Computed values

| crystal | space group | system | functional | remark | result |
|---|---|---|---|---|---|
| KPbF3 | Pnma | - | HSE | - | volume 20 A^3/atom |
| B2HfNiO6(10-14) surface | No. 148 | - | r2SCAN+U | - | surface formation energy 1.1 J/m^2 |
| Hf2N5Ti4 | No. 12 | - | r²SCAN | - | shear modulus 147 GPa; Young modulus 364 GPa |
| CrFe3N4(100) surface | No. 115 | - | r²SCAN | - | surface formation energy 1.7 J/m^2 |
| BeZn2Si3As6 | Fdd2 | (100) surface | r²SCAN | - | surface formation energy 0.8 J/m^2 |
| SrTiF6 | Fm-3m | - | a hybrid's calculation of manganese's light (HSE06 ΔSCF on r2SCAN+U's structure, scaled to measurement) | - | photon energy of Mn(II) emission 2.42 eV |
| ErGa3Pt6 | No. 167 | - | r²SCAN | - | volume 16 A^3/atom |
| O3PdSr2 | No. 71 | - | HSE | - | calculated smallest direct band-gap energy E_g,dir 2.29 eV; calculated E_g^SOC 2.04 eV |
| Al7As14Ga6Sb | No. 146 | nonmagnetic calculation | r2SCANh | - | density 4.51 g/cc |
| Cu2KLaS6Sb2 | No. 31 | - | r2SCAN+rVV10 | - | bulk elastic modulus 44 GPa |
| CoGeTeO6 | P-421m | - | r2SCAN+U | - | net magnetization 0.0 Bohr magnetons per atom |
| ilmenite BiNaO3 | No. 148 | - | r2SCANh | - | net magnetization 0.0 Bohr magnetons per atom |
| Al4AuCu5Ga2O12 | No. 10 | N(O) | the study of a defect in HSE06 (with r2SCAN's lattice and size correction) | - | HSE06 defect acceptor level above the VBM 0.38 eV; min(E_T − E_V, E_C − E_T) for the deepest defect level in HSE06 0.38 eV |
| Mg3N4W | No. 217 | - | HSE | - | net magnetization 0.0 Bohr magnetons per atom |
| IrNbTa(001) surface | No. 65 | - | r²SCAN | on the first side of (001), next to Nb and Ta | r²SCAN barrier height E_b for dissociative chemisorption of gaseous CH4 0.31 eV; activation barrier E_a for CH4(ads) dissociation calculated with the r2SCAN functional 0.56 eV; r2SCAN transition-state energy for CH4 dissociation 0.31 eV; r2SCAN final-state (FS) energy of CH4 split into neighbouring adsorbates -0.63 eV |
| Ba2Ca3N6Si2 | No. 15 | - | r²SCAN | - | volume 16 A^3/atom |